Crystal & Space group & System & Functional & Remark & Highest Γ-point phonon frequency [cm^-1] & lab value \\
\hline
orthorhombic N & No. 20 & - & MACE-MPA-0+D3(BJ) (machine-learned potential) & without LO-TO splitting & 2428 & N2 (Pa-3): highest zone-centre phonon 2328 cm⁻¹ (Raman) \\
orthorhombic Sn2OFBr & No. 67 & - & SevenNet-l3i5 (machine-learned potential) & without LO-TO splitting & 334 & - \\
cubic InAuZr & No. 216 & - & r²SCAN & without LO-TO splitting & 175 & - \\
Ac3H3I2ClBr3 & Cm & - & r2SCAN+D3(BJ) & without LO-TO splitting & 1034 & - \\
half-Heusler HfPdSn & F-43m & - & r²SCAN & without LO-TO splitting & 191 & - \\
tetragonal CeNI & No. 129 & - & r2SCAN+D3(BJ) & without LO-TO splitting & 545 & - \\
monoclinic PtHgCl6 & No. 12 & uniaxial strain ε = -3% along [001] & rVV10 & without LO-TO splitting & 312 & - \\
rhombohedral Al6BSb7 & No. 160 & - & GGA-PBEsol & without LO-TO splitting & 542 & - \\
trigonal InNaTe2 & No. 164 & - & GGA-PBEsol & without LO-TO splitting & 175 & - \\
tetragonal Mg4Rb2KCsP4 & No. 107 & - & HSE & without LO-TO splitting & 341 & - \\
tetragonal Ti2ZrScP2 & No. 107 & - & GGA-PBEsol & without LO-TO splitting & 362 & - \\
tetragonal Sn8RhRu3 & No. 89 & - & r²SCAN & without LO-TO splitting & 231 & - \\
tetragonal CdZnPt8Co2 & No. 139 & at a pressure of 15 GPa & r²SCAN & without LO-TO splitting & 274 & - \\
orthorhombic PdGeTe & No. 31 & - & PET-MAD-S 1.6 (machine-learned potential) & without LO-TO splitting & 220 & - \\
tetragonal PdPt6Ti & No. 123 & at a pressure of 15 GPa & HISS & without LO-TO splitting & 236 & - \\
hexagonal Al2Pd & No. 189 & - & GGA-PBEsol & without LO-TO splitting & 362 & - \\
monoclinic GeSi2 & No. 12 & - & r²SCAN & without LO-TO splitting & 508 & - \\
orthorhombic W2NbTiN4 & No. 25 & - & GGA-PBEsol & without LO-TO splitting & 627 & - \\
tetragonal AgPd3Hf2 & No. 99 & uniaxial strain ε = +1% along [001] & HSE & without LO-TO splitting & 183 & - \\
orthorhombic ZnHg3S2Te2 & No. 25 & - & PET-OMat-S+D3(BJ) (machine-learned potential) & without LO-TO splitting & 250 & - \\
rhombohedral Al5N2As3 & No. 160 & - & r²SCAN & without LO-TO splitting & 697 & - \\
Cs4ZnP2 & R-3m & -0.8% biaxial strain in the (0001) plane & r²SCAN & without LO-TO splitting & 413 & - \\
antifluorite Mg2Ge & No. 225 & - & r²SCAN & without LO-TO splitting & 264 & - \\
monoclinic Cu3AsTe2Se2 & No. 5 & uniaxial strain ε = +1% along [001] & r²SCAN & without LO-TO splitting & 207 & - \\